Computed values

At the r²SCANh level, RbPSe6 (Pca21) shows a calculated band gap of 2.73 eV.
At the HSE06+D3 level, LiBH4 (Pnma) shows a calculated band gap of 8.18 eV.
Experimentally, Bi2Te3 (R-3m) has a band gap of 0.13 eV (298 K). At the OFR2 level, rhombohedral Bi2Te3 (R-3m) shows a calculated band gap of 0.66 eV.
At the HSEsol level, Zn2EuP2 (P-3m1) shows a calculated band gap of 0.49 eV.
As measured, Pb2VO8Se2Cl (monoclinic) has a band gap of 2.41 eV. According to DD-r²SCANH with spin-orbit coupling, Pb2VO8Se2Cl (P21) (r2SCAN-optimized structure) has a calculated band gap of 3.13 eV.
Experiment gives SnO (P4/nmm) a band gap of 0.7 eV. According to vdW-DF2, tetragonal SnO has a calculated band gap of 1.31 eV.
Measurements on CuSCN (phase not stated) find a band gap of 3.4 eV. According to mTASK, CuSCN (Pbca) (r2SCAN-optimized structure) has a calculated band gap of 3.14 eV.
As measured, LaPO4 (P21/c) has a band gap of 8.7 eV. According to PBE0, LaPO4 (P21/c) (on the r2SCAN structure) has a calculated band gap of 8.27 eV.
In the lab, Mg2GeSe4 (Pnma) shows a band gap of 2.02 eV (orthorhombic, single crystal). According to revPBE+D3, olivine-type Mg2GeSe4 has a calculated band gap of 1.39 eV.
According to r²SCANh, macedonite (TiPbO3) has a calculated band gap of 2.91 eV.
When BaCu2GeS4 (P3121) is measured, the band gap is 2.47 eV (powder). At the B3LYP level, BaCu2GeS4 (P3121) (on the r2SCAN structure) shows a calculated band gap of 2.64 eV.
In experiments on ReSi1.75 (alloy), the band gap is 0.16 eV (single crystal, thermal gap from resistivity slope above 300 K, current along a, intrinsic resistivity). At the G0W0@HSE06 level, Re4Si7 (Cm) (single point on the HSE06 geometry) shows a calculated band gap of 0.20 eV.
At the DFT (PBEsol) level, InNaSe2 (R-3m) shows a calculated band gap of 1.02 eV.
Experimentally, CdTl4I6 (P4/mnc) has a band gap of 2.8 eV (direct). At the DD-r²SCANH with spin-orbit coupling level, CdTl4I6 (P4/mnc) (at the r2SCAN+rVV10 geometry) shows a calculated band gap of 2.73 eV.
Measurements on VAlTe2O8 (P21/c) find a band gap of 2.9 eV (UV-vis diffuse reflectance). According to HLE17, VAlTe2O8 (P21/c) (at the r2SCAN+rVV10 geometry) has a calculated band gap of 2.73 eV.
In the lab, Cs3Sb2I9 (P-3m1) shows a band gap of 2.05 eV (layered perovskite). According to r2SCAN meta-GGA, Cs3Sb2I9 (P-3m1) has a calculated band gap of 1.67 eV.